With DFT (r2SCAN), we obtain for Cs2PdF6 (cesium palladium fluoride) (Fm-3m, #225) (+2% strain applied along the [111] axis) an atomic volume of 20.3 Å³ per atom. Experimentally, unstrained Cs2PdF6 (Fm-3m) has a volume of 20.25 Å³/atom (diffraction).
Calculations on S (C2/m, #12) with DFT-PBE (remark: doubtful) yield a N(E) within ~0.2 eV of EF of 0.392 states/eV per atom and an average electron speed at the Fermi level of 4.582 10⁵ m/s.
With MACE-MPA-0+D3(BJ) (machine-learned potential), we obtain for ordered AlSe0.75S0.25 (P3m1, #156) a bulk modulus B0 of 40 GPa.
Calculations on Fe7Pt8Ni (Cmmm) with DFT-PBEsol yield a magnetization M of 1.46 μB per atom.
Calculations on CuAu-I ordered In0.5Ga0.5As (P-4m2, #115) with DFT-PBE yield a C44 of 39.65 GPa.
Calculations on NbTaSi2 (P4/mmm) with DFT (LDA) yield a bulk modulus B0 of 172 GPa.
Calculations on PbGe (lead germanide) (R-3m, #166) with DFT (LDA) yield a N(E) within ~0.2 eV of EF of 0.466 states/eV per atom.
With GW (G0W0@LDA), we obtain for ordered MoS1.5Te0.5 (P3m1, #156) a calculated E_gap of 0.85 eV.
Calculations on Ti2MoVSi4 (titanium molybdenum vanadium silicide) (Pmm2, #25) with PET-OMat-S (machine-learned potential) (remark: without LO-TO splitting) yield an ω_max(Γ) of 422 cm^-1.
Calculations on alpha-Li3N (+0.5% strain applied along the [0001] axis) with BLYP yield an atomic volume of 11.2 Å³ per atom. Experiment gives unstrained Li3N (P6/mmm) a volume of 11.36 Å³/atom (diffraction).
With rVV10, we obtain for PdSeS (Pca21, #29) a calculated E_gap of 0.00 eV. Experiment gives PdSeS (alloy, Pbca) a band gap of 0.65 eV.
With MACE-MPA-0 (machine-learned potential), we obtain for the Co-Ni-In compound CoNiIn2 (P4/mmm, #123) (-0.8% (001) biaxial strain) a softest optical mode frequency at q = 0 (negative if unstable) of 103.4 cm^-1.
With DFT (LDA), we obtain for ScGa2PO7 (Cm, #8) (+1.5% strain applied along the [010] axis) an E_strain of 0.729 meV per atom and a uniaxial stress (tension positive) of 1.637 GPa.
With DFT-PBE, we obtain for KFeCr2O8 (C2/m) (+1% biaxial strain in the (001) plane) an a of 9.034 Å, a lattice constant b of 5.584 Å, a c-axis length of 7.763 Å, a density of 2.775 g/cm³, an average nearest-neighbor distance of 1.783 Å and a d_min(Cr–first shell) of 1.617 Å.
With MACE-MPA-0 (machine-learned potential), we obtain for LiPtAgGa (F-43m) a bulk modulus B0 of 98 GPa.
Calculations on ordered Si0.5Ge0.5 (Pmma, #51) (-1% (010) biaxial strain) with rSCAN yield a softest optical mode frequency at q = 0 (negative if unstable) of 106.2 cm^-1.
Calculations on the Ir-Ni-Cu-Al compound Ir2NiCuAl4 (Cmmm, #65) (+1.2% strain applied along the [010] axis) with DFT-PBEsol yield a N(E) within ~0.2 eV of EF of 0.318 states/eV per atom, an E_strain of 0.756 meV per atom and a uniaxial stress (tension positive) of 1.405 GPa.
Calculations on TaMoS2Se2 (P3m1) with PBE+D3(BJ) yield a N(E) within ~0.2 eV of EF of 0.430 states/eV per atom.
With rev-vdW-DF2, we obtain for ordered TiSi0.5Ge0.5 (Pmmm, #47) an atomic volume of 15.3 Å³ per atom.
Calculations on Ga6PAs5 (P3m1) (-1.2% biaxial strain in the (10-10) plane) with DFT (r2SCAN) yield a c-axis length of 19.40 Å, a density of 5.201 g/cm³, an average nearest-neighbor distance of 2.411 Å, a d_min(As–first shell) of 2.425 Å, a longest As bond length in the first coordination shell of 2.443 Å and a lattice strain Δd/d0 of the (10-10) planes of 0.647 %.
Calculations on Li3GeC2 (Imm2, #44) with DFT-PBEsol (remark: doubtful) yield a directional harmonic mean hole mass ⟨1/mh*⟩⁻¹ of 0.982 m₀.
With MACE-MPA-0 (machine-learned potential), we obtain for TiTaAlC (P-6m2) a total energy with respect to the P-3m1 configuration with 0% unlike-atom pairs of -5.977 meV per atom.
With DFT (r2SCAN), we obtain for fluorite-type PtIn2 an atomic volume of 22.0 Å³ per atom. Experiment gives it a volume of 21.48 Å³/atom (diffraction).
With PET-OMat-S (machine-learned potential), we obtain for Ni6GaSi2 (nickel gallium silicide) (P-62m, #189) a bulk modulus B0 of 187 GPa.